First-principles data

## ZrTi2VSi8 [Pmm2]
PBEsol results
formation enthalpy: -0.6 eV per atom

## HfWSiGe [Pmmm]
r2SCAN results
electronic density of states near the Fermi level (within about 0.4 eV): 0.481 states/eV per atom

## WC-type MoN [P-6m2]
r2SCAN+rVV10 results
remark: doubtful: it includes the strain energy of another functional's geometry
relative energy E_rel vs. the NiAs-type polymorph: 72.30 meV per atom

## PdPtSi2 [P21/m]
LDA results
remark: doubtful: it includes the strain energy of another functional's geometry
formation enthalpy: -0.7 eV per atom

## Pb3STe2 [I4/mmm], -2.4% strain applied along the [001] axis
HSE06@PBE results
computed E_g^dir: 0.439 eV

## alpha-GeS, +1.2% (100) biaxial strain
LDA results
hole effective mass (harmonic mean over directions): 0.360 mₑ
E_strain: 1.722 meV per atom
direction-averaged in-plane stress σ_ip (positive for tension): 1.413 GPa
lab value: unstrained GeS (orthorhombic layered, Pnma): hole mass = 2.44 m_e (along c, 77 K, ARPES)

## InGa5N6 [Cm], +1% strain applied along the [001] axis
LDA results
average volume per atom: 12 Å³ per atom

## In4GaAlAs6 [Cm]
PET-MAD-S 1.6 (machine-learned potential) results
lowest optical phonon frequency at Γ (imaginary shown as negative): 45.39 cm⁻¹